DFT results

According to r2SCAN meta-GGA, Sr2TaVO6 in I4/m has a volume of 12.4 Å³/atom.
According to r2SCAN meta-GGA, strontium titanium oxide (SrTi5O11) in No. 14 has a volume of 11.6 Å³/atom.
At the r2SCAN meta-GGA level, ζ-Ti4N3 (spin-unpolarized) shows a volume of 10.7 Å³/atom.
According to r2SCAN meta-GGA, MgZr2Cu intermetallic in No. 99 has a volume of 19.9 Å³/atom.
According to r²SCAN+rVV10, cesium silver zirconium telluride (Cs2Ag2ZrTe4) in No. 21 has a volume of 36.2 Å³/atom. As measured, it has a volume of 35.74 Å³/atom (diffraction).
At the r2SCAN meta-GGA level, YInO3 in R-3 shows a volume of 13.7 Å³/atom. In the lab, YInO3 (P63cm) shows a volume of 13.86 Å³/atom (diffraction).
At the r²SCAN+rVV10 level, copper tin antimonide (CuSn2Sb3) in No. 160 shows a volume of 25.7 Å³/atom.
According to r2SCAN meta-GGA, MnCo2Sn3 intermetallic in No. 65 has a volume of 17.9 Å³/atom.
At the r2SCAN meta-GGA level, Ti3Cd3O in Fd-3m shows a volume of 16.2 Å³/atom.
At the r²SCAN+rVV10 level, parkerite (Ni3Bi2S2) shows a volume of 18.0 Å³/atom. When it is measured, the volume is 18.28 Å³/atom (diffraction).
At the r2SCAN meta-GGA level, barium lanthanum copper selenide (BaLaCuSe3) in No. 62 shows a volume of 28.2 Å³/atom.
At the r²SCAN+rVV10 level, HgInPSe in No. 160 shows a volume of 27.0 Å³/atom.
At the r2SCAN meta-GGA level, cobalt gallium germanide (Co6Ga5Ge) in No. 65 shows a volume of 11.7 Å³/atom.
According to HSEsol, silver magnesium gallium telluride (AgMgGaTe3) in No. 81 has a volume of 30.8 Å³/atom.
At the r2SCAN meta-GGA level, takedaite (calcium orthoborate) shows a volume of 11.5 Å³/atom. As measured, it has a volume of 11.59 Å³/atom (diffraction).
At the r2SCAN meta-GGA level, LiMg3Rh2 intermetallic in No. 164 shows a volume of 15.5 Å³/atom.
At the r²SCAN+rVV10 level, Y3Pd4Al7 intermetallic in No. 12 (spin-unpolarized) shows a volume of 18.2 Å³/atom.
According to r2SCAN meta-GGA, Sc5ZrCu4 intermetallic in No. 123 has a volume of 18.3 Å³/atom.
According to r²SCANh, Zn15SnGe16As8P24 in No. 1 (spin-unpolarized) has a volume of 20.7 Å³/atom.
According to r2SCAN meta-GGA, ordered Hf0.5Zr0.5Tc in No. 225 has a volume of 17.4 Å³/atom.
At the r2SCAN meta-GGA level, Na2Mg3Br8 in R-3m shows a volume of 28.2 Å³/atom.
At the GGA-PBEsol level, Zn16Se15Br in No. 8 shows a volume of 22.9 Å³/atom.
At the r2SCAN meta-GGA level, scandium palladium phosphide (ScPd5P) in No. 123 shows a volume of 15.3 Å³/atom.
According to r²SCAN+U, calcium bismuth cobalt oxide (Ca24BiCo5O36) in No. 147 has a volume of 12.4 Å³/atom.